DFT results

Experimentally, KMnF3 (Pm-3m) has an ordered moment of 5.1 μB (perovskite, for Mn, neutron diffraction). PBE gives cubic perovskite KMnF3 in Pm-3m a largest spin moment on one atom of 4.474 μB.
PBEsol gives a (0001) film of Fe (about 10 Å thick, with Ru for the outermost Fe) (remark: doubtful) a largest spin moment on one atom of 0.260 μB.
PBEsol predicts that the (001) surface of FeF2 in P42/mnm (5.6 Å film) (remark: not the ground state) has a largest spin moment on one atom of 3.355 μB.
mBJ gives In at the Ti position in cubic perovskite strontium titanate (25% In-doped) a largest spin moment on one atom of 0.132 μB.
Experiment gives CrF2 (P21/c) an ordered moment of 3.6 μB (monoclinic distorted rutile, for Cr, neutron powder diffraction). PBE predicts that CrF2 in P21/c has a largest spin moment on one atom of 3.736 μB.
r2SCAN predicts that neutral Al on the As site in Al4SbAs3 in P-43m (supercell of 32 atoms) has a largest spin moment on one atom of 0.163 μB.
r2SCAN gives a neutral F monovacancy in cubic rubidium cadmium fluoride in Pm-3m (supercell of 40 atoms) a largest spin moment on one atom of 0.102 μB.
PBEsol predicts that the (110) surface of FeCoMn2 in F-43m (4.0 Å slab) has a largest spin moment on one atom of 3.623 μB.
LAK predicts that Br substituting for S (site 1 of 3) in a sheet of Pt4SeS7 (1 in 21) has a largest spin moment on one atom of 0.122 μB.
PBE gives a two-dimensional crystal of MnSnCl6 in R3 (1-layer) a largest spin moment on one atom of 4.355 μB.
HSEsol gives AgCrSTe in Cm a largest spin moment on one atom of 3.168 μB.
r2SCAN predicts that the (11-20) surface of copper chromium disulfide in R3m (6.9 Å slab) has a largest spin moment on one atom of 3.165 μB.